{"compound": "Ca2O6PtZr", "space_group": "C2/m", "method": "GGA-PBEsol", "hole eff. mass (directional harmonic avg.) [m_e]": 2.713}
{"compound": "O6Sr2TiZr", "space_group": "Pmm2", "system": "at 4 GPa", "method": "GGA-PBEsol", "electron band mass [m_e]": 1.56}
{"compound": "C2SiTa3", "space_group": "P-3m1", "method": "PET-OMAD-S (machine-learned potential)", "ΔEf [eV/atom]": -0.55}
{"compound": "TiVO4", "space_group": "P21/c", "system": "-1.5% biaxial strain in the (001) plane", "method": "WC", "magnetic moment [μ_B/atom]": 0.17}
{"compound": "ScIn3O6", "space_group": "R32", "system": "R32 order with 38% unlike pairs", "method": "GGA-PBE", "ΔEf [eV/atom]": -2.04}
{"compound": "hexagonal La2O3", "space_group": "P-3m1", "system": "-3% biaxial strain in the (11-20) plane", "method": "GGA-PBE", "V/N [Å³/atom]": 16.4, "measured": "unstrained La2O3 (Ia-3): volume 18.62 Å³/atom (diffraction)"}
{"compound": "CrGaP", "space_group": "P-62m", "method": "PET-OMat-S (machine-learned potential)", "bulk modulus B [GPa]": 146}
{"compound": "ReSe4Te4W3", "space_group": "P3m1", "method": "r2SCAN+rVV10", "remark": "doubtful: the result may have an error that comes from the set-up or the analysis", "largest local magnetic moment (spin contribution) [Bohr magnetons]": 0.755}
{"compound": "Ba2CoO6Re", "space_group": "Fm-3m", "method": "GGA-PBE", "density ρ [g/cm³]": 7.578, "nearest-neighbor distance averaged over all atoms [Å]": 2.142, "a [Å]": 8.142, "average distance from the Ba site to its 12 nearest neighbors [Å]": 2.881, "measured": "a = 8.078 Å"}
{"compound": "Ba2O6RuZr", "space_group": "Fm-3m", "system": "-2% biaxial strain in the (001) plane", "method": "SevenNet-0 (machine-learned potential)", "ΔE vs. the undeformed cell [meV atom⁻¹]": 10.56, "⟨σ∥⟩ (tension positive) [GPa]": -6.170}
{"compound": "ordered Ga0.125Al0.875", "space_group": "Cmmm", "system": "-1% uniaxial strain along [010]", "method": "GGA-PBE", "computed bandgap energy [eV]": 0.00}
{"compound": "ordered Sn0.25Ge0.75Se", "space_group": "Pm", "system": "+1.12% shear strain between [010] and [001]", "method": "rev-vdW-DF2", "computed bandgap energy [eV]": 0.57}